DFT results

SrLi2Ga [R-3m]
functional: PET-OMat-S (machine-learned potential)
c$_{44}$: 10.01 GPa
ν$_{VRH}$: 0.315
longitudinal acoustic velocity (polycrystalline average): 3.308 km/s
S-wave velocity of the polycrystalline material: 1.720 km/s
θ$_D$ from elastic constants: 196.9 K

BiRuO$_3$ [R3c, rhombohedral]
functional: PET-OMat-S (machine-learned potential)
c$_{44}$: 71.70 GPa
ν$_{VRH}$: 0.334
longitudinal acoustic velocity (polycrystalline average): 4.743 km/s
S-wave velocity of the polycrystalline material: 2.369 km/s
θ$_D$ from elastic constants: 342.2 K

HgCd3S3Se [P3m1]
functional: SevenNet-0 (machine-learned potential)
c$_{44}$: 11.15 GPa
ν$_{VRH}$: 0.374
longitudinal acoustic velocity (polycrystalline average): 3.487 km/s
S-wave velocity of the polycrystalline material: 1.563 km/s
θ$_D$ from elastic constants: 174.3 K

ZrWTe$_8$ [P422, tetragonal]
functional: MACE-MPA-0 (machine-learned potential)
c$_{44}$: 21.51 GPa

BaPbHf$_2$O$_6$ [P4/mmm, tetragonal]
functional: SevenNet-0 (machine-learned potential)
c$_{44}$: 74.09 GPa
ν$_{VRH}$: 0.276
longitudinal acoustic velocity (polycrystalline average): 5.566 km/s
S-wave velocity of the polycrystalline material: 3.098 km/s
θ$_D$ from elastic constants: 420.2 K

VAl [P4/mmm, tetragonal]
functional: DFT-LDA
c$_{44}$: 134.2 GPa

Rb$_2$FCl [P4/mmm, tetragonal]
functional: PET-MAD-S 1.6 (machine-learned potential)
c$_{44}$: 8.29 GPa
ν$_{VRH}$: 0.249
longitudinal acoustic velocity (polycrystalline average): 3.458 km/s
S-wave velocity of the polycrystalline material: 2.000 km/s
θ$_D$ from elastic constants: 211.6 K

InAlAsSb [P3m1, trigonal]
functional: PET-MAD-S 1.6 (machine-learned potential)
c$_{44}$: 19.37 GPa
ν$_{VRH}$: 0.295
Vickers hardness (empirical model): 3.822 GPa
longitudinal acoustic velocity (polycrystalline average): 4.236 km/s
S-wave velocity of the polycrystalline material: 2.282 km/s
θ$_D$ from elastic constants: 247.1 K

TiMoN$_2$ [P4/mmm, tetragonal]
functional: MACE-MPA-0 (machine-learned potential)
c$_{44}$: 38.73 GPa
ν$_{VRH}$: 0.370
longitudinal acoustic velocity (polycrystalline average): 7.282 km/s
S-wave velocity of the polycrystalline material: 3.307 km/s
θ$_D$ from elastic constants: 518.9 K

wurtzite InSb
functional: GGA-PBEsol
remark: doubtful
c$_{44}$: 16.49 GPa
ν$_{VRH}$: 0.309
Vickers hardness (empirical model): 2.916 GPa
longitudinal acoustic velocity (polycrystalline average): 3.489 km/s
S-wave velocity of the polycrystalline material: 1.835 km/s
θ$_D$ from elastic constants: 188.1 K
observed: InSb (F-43m): longitudinal speed of sound = 3.8 km/s, transverse speed of sound = 1.91 km/s (293 K); InSb (phase not stated): Debye temperature = 205 K (listed as high-temperature value); InSb (sphalerite, F-43m): Poisson's ratio = 0.27; InSb (zinc blende, F-43m): microindentation hardness = 225 kgf/mm² (20 g load, PMT-3 microhardness tester)

Sb$_2$Te$_3$ [R-3m, rhombohedral]
functional: PBE+D3(BJ)
c$_{44}$: 38.85 GPa
ν$_{VRH}$: 0.232

HgY [Pm-3m, cubic]
functional: GGA-PBE
c$_{44}$: 35.78 GPa
ν$_{VRH}$: 0.317
longitudinal acoustic velocity (polycrystalline average): 3.316 km/s
S-wave velocity of the polycrystalline material: 1.717 km/s
θ$_D$ from elastic constants: 193.4 K

Ga3AlP2As2 [P-4m2]
functional: SevenNet-l3i5 (machine-learned potential)
c$_{44}$: 45.63 GPa

CaSnSe2 [R-3m]
functional: MACE-MPA-0 (machine-learned potential)
c$_{44}$: 34.40 GPa
ν$_{VRH}$: 0.279
longitudinal acoustic velocity (polycrystalline average): 4.183 km/s
S-wave velocity of the polycrystalline material: 2.315 km/s
θ$_D$ from elastic constants: 253.2 K

B1 LaBi, in the LaSb lattice
functional: GGA-PBEsol
c$_{44}$: 15.12 GPa

SnSiO4 [P-3m1]
functional: SevenNet-0 (machine-learned potential)
c$_{44}$: 17.50 GPa
ν$_{VRH}$: 0.380
longitudinal acoustic velocity (polycrystalline average): 7.171 km/s
S-wave velocity of the polycrystalline material: 3.160 km/s
θ$_D$ from elastic constants: 376.2 K

InBP$_2$ [P-4m2, tetragonal]
functional: GGA-PBEsol
c$_{44}$: 69.91 GPa
ν$_{VRH}$: 0.267
Vickers hardness (empirical model): 8.408 GPa
longitudinal acoustic velocity (polycrystalline average): 6.276 km/s
S-wave velocity of the polycrystalline material: 3.540 km/s
θ$_D$ from elastic constants: 451.4 K

rutile SnO$_2$
functional: DFT-LDA
c$_{44}$: 93.74 GPa
ν$_{VRH}$: 0.307
observed: C44 = 103.1 GPa (cassiterite (rutile structure), 298 K), Poisson's ratio = 0.29 (298 K)

CoIn3 [P63/mmc]
functional: GGA-PBEsol
c$_{44}$: 3.91 GPa
ν$_{VRH}$: 0.448

Ga$_2$NP [P3m1, trigonal]
functional: GGA-PBEsol
c$_{44}$: 52.93 GPa

AuCu3-type YSn$_3$, in the YIn$_3$ lattice
functional: r2SCAN meta-GGA
c$_{44}$: 37.31 GPa
ν$_{VRH}$: 0.364
longitudinal acoustic velocity (polycrystalline average): 3.825 km/s
S-wave velocity of the polycrystalline material: 1.767 km/s
θ$_D$ from elastic constants: 203.8 K
observed: unstrained YSn3 (Pm-3m): Debye temperature = 210 K (calorimetric)

ScRuFe$_2$O$_6$ [R3, rhombohedral]
functional: PET-OMat-S (machine-learned potential)
c$_{44}$: 74.82 GPa
ν$_{VRH}$: 0.347
longitudinal acoustic velocity (polycrystalline average): 7.150 km/s
S-wave velocity of the polycrystalline material: 3.463 km/s
θ$_D$ from elastic constants: 520.8 K

Li$_2$Co$_3$TaO$_8$ [R-3m, rhombohedral]
functional: GGA-PBEsol
c$_{44}$: 53.06 GPa
hole effective mass m$_h$* harmonically averaged over directions: 2.661 m_e

TiTaWCo$_9$ [P4mm, tetragonal]
functional: EAM (force field)
c$_{44}$: 107.3 GPa

PdCd$_3$ [Pm-3m, cubic]
functional: GGA-PBEsol
c$_{44}$: 47.57 GPa
ν$_{VRH}$: 0.369
longitudinal acoustic velocity (polycrystalline average): 3.733 km/s
S-wave velocity of the polycrystalline material: 1.700 km/s
θ$_D$ from elastic constants: 217.7 K

ZnGa$_6$SiN$_8$ [P-42m, tetragonal]
functional: PET-OMat-S (machine-learned potential)
c$_{44}$: 143.7 GPa

ZnSnO3 [R32]
functional: MACE-MPA-0 (machine-learned potential)
c$_{44}$: 46.28 GPa
ν$_{VRH}$: 0.357
longitudinal acoustic velocity (polycrystalline average): 5.859 km/s
S-wave velocity of the polycrystalline material: 2.766 km/s
θ$_D$ from elastic constants: 406.5 K

NiCuSn$_3$ [P3m1, trigonal]
functional: PET-OMat-S (machine-learned potential)
c$_{44}$: 4.02 GPa
ν$_{VRH}$: 0.432
longitudinal acoustic velocity (polycrystalline average): 3.151 km/s
S-wave velocity of the polycrystalline material: 1.091 km/s
θ$_D$ from elastic constants: 134.6 K

NiPd [P4/nmm]
functional: PET-OMat-S (machine-learned potential)
c$_{44}$: 102.6 GPa
ν$_{VRH}$: 0.339
longitudinal acoustic velocity (polycrystalline average): 5.032 km/s
S-wave velocity of the polycrystalline material: 2.482 km/s
θ$_D$ from elastic constants: 351.9 K

moissanite-6H (SiC), input structure in space group P63mc
functional: non-SCC DFTB (tight binding)
c$_{44}$: 167.8 GPa
observed: C44 = 163 GPa (6H)

CdMg$_4$S$_5$ [R3m, rhombohedral]
functional: PET-OMAD-S (machine-learned potential)
c$_{44}$: 15.51 GPa

Ga$_3$AlAs$_3$Sb [P3m1, trigonal]
functional: GFN1-xTB (tight binding)
c$_{44}$: 19.11 GPa
ν$_{VRH}$: 0.335
Vickers hardness (empirical model): 3.304 GPa
longitudinal acoustic velocity (polycrystalline average): 4.231 km/s
S-wave velocity of the polycrystalline material: 2.107 km/s
θ$_D$ from elastic constants: 242.2 K